Calculations on Cu3 Se1 Ta1 Te3 (No. 160) ((10-10)-plane biaxial strain: +2.4%, cell clamped out of plane) with r2SCAN0 yield a calculated minimum direct energy gap of 3.257 eV.

With MS2, we obtain for Pb3CdSn2Te6 (Cmmm) (remark: doubtful: it includes the strain energy of another functional's geometry) an enthalpy of formation of -0.31 eV/atom.

With GGA-PBEsol, we obtain for Au2 Pd1 Pt1 (No. 10) ([100] axis strained uniaxially by -0.75%) a maximum first-shell Pd–neighbour separation r_max of 2.826 Å and a mean transverse normal strain of 0.269 %.

With GGA-PBEsol, we obtain for Ni1 Pd1 Sn2 (No. 31) a crystal density of 9.431 g cm⁻³, a mean NN distance of 2.587 Å, a cell length a of 3.852 Å, a lattice parameter b of 6.007 Å, a c-axis lattice parameter of 6.125 Å and an average distance from the Sn site to its 8 nearest neighbors of 2.804 Å.

Calculations on Ti4V3N7 (C2/m) with TPSS yield a calculated Eg of 0.00 eV.

Calculations on Cl3 Cs1 Ni1 (No. 166) with WC yield a magnetic moment of 0.40 μ_B/atom.

With PET-OMat-S (machine-learned potential), we obtain for Au3 Sn1 (No. 139) an enthalpy of formation of -0.06 eV/atom.

Calculations on O5 Ta1 V1 (No. 10) (at p = 5 GPa) with GGA-PBEsol yield a maximum first-shell O–neighbour separation r_max of 2.058 Å and a volumetric change of -4.518 %.

With GGA-PBEsol, we obtain for MoNiSi (F-43m) a magnetic moment of 0.41 μ_B/atom.

With DFT-LDA, we obtain for Cd5S3Se2 (R3m) (+1% biaxial strain in the (0001) plane) an electron band mass of 0.06 m_0.

Calculations on O6 Ru1 Sr2 Ti1 (No. 87) with GGA-PBE yield a density of states within about 0.2 eV of the Fermi energy of 0.559 states/eV per atom.

With GGA-PBE, we obtain for β-Si3N4 (No. 176) ([1-100] axis strained uniaxially by -3%) (remark: without LO-TO splitting) a top zone-centre optical mode of 1042 1/cm. In the lab, unstrained Si3N4 (P63/m) shows a highest zone-centre phonon of 1047 cm⁻¹ (Raman).